Calculated properties

CoRhNi2Cu2 intermetallic (space group Pmm2), 1/1 superlattice by PBEsol => ΔHf 0.10 eV per atom
CaCoO2 (space group P4/mmm) by PET-OMat-S (machine-learned potential) => atomic volume 12.3 A^3/atom
Pt (space group Fm-3m) by LDA => atomic volume 14.7 A^3/atom; vs expt.: volume 15.08 Å³/atom (diffraction)
hafnium zirconium titanium nitride HfZrTi2N2 (space group P21), 2/2 superlattice by PET-MAD-S 1.6 (machine-learned potential) => ΔHf -1.40 eV per atom
ZrSiN2O (space group Cc) by r2SCAN => atomic volume 15.4 A^3/atom
barium tantalum tin oxide Ba2TaSnO6 (space group Fm-3m), 1/1 superlattice by MACE-MPA-0 (machine-learned potential) => ΔHf -2.69 eV per atom
CuNi intermetallic (space group P4/nmm), 2/2 superlattice by MEAM (force field) => atomic volume 11.3 A^3/atom
sodium bismuth telluride NaBiTe2 (space group I41/amd) by RPBE+D3 (remark: doubtful: it includes the strain energy of another functional's geometry) => ΔHf -0.54 eV per atom